{"compound": "ordered Sn0.5Ge0.25Si0.25O2", "space_group": "#35", "method": "PBE", "calculated width of the largest electronic gap close to E_F [eV]": 1.147, "calculated electronic gap between occupied and empty levels [eV]": 1.147}
{"compound": "Cs2GeF6(110)", "space_group": "#225", "system": "6.5-Å-thick slab", "method": "MS2", "remark": "doubtful: it includes the strain energy of another functional's geometry", "surface energy [J/m²]": 0.14}
{"compound": "BaHg", "space_group": "#221", "method": "r²SCAN", "density of states within about 0.4 eV of the Fermi energy [states/eV per atom]": 0.758}
{"compound": "orthorhombic perovskite SrHfO3", "space_group": "#62", "method": "PBE", "calculated width of the largest electronic gap close to E_F [eV]": 4.367, "calculated electronic gap between occupied and empty levels [eV]": 4.367, "measured": "SrHfO3 (Pnma): band gap = 6.1 eV (film, spectroscopic ellipsometry)"}
{"compound": "CaF2-type PtGa2", "system": "Pb_Pt defect, sublattice concentration 1/8", "method": "PBEsol", "remark": "doubtful", "substitution energy E_sub [eV]": 2.24}
{"compound": "LaAlO3", "space_group": "#140", "system": "Ba_La defect, Ba doping level: 25%", "method": "PBEsol", "calculated width of the largest electronic gap close to E_F [eV]": 3.759, "calculated electronic gap between occupied and empty levels [eV]": 0.000, "measured": "undoped LaAlO3 (amorphous): band gap = 5.6 eV"}
{"compound": "Sn3PbSe4", "space_group": "#221", "system": "Cu_Sn defect, sublattice concentration 1/12", "method": "PBEsol", "remark": "doubtful", "substitution energy E_sub [eV]": 1.47}
{"compound": "TiTaCN(11-20)", "space_group": "#160", "system": "7.7-Å-thick slab", "method": "PBEsol", "work function Φ [eV]": 3.68}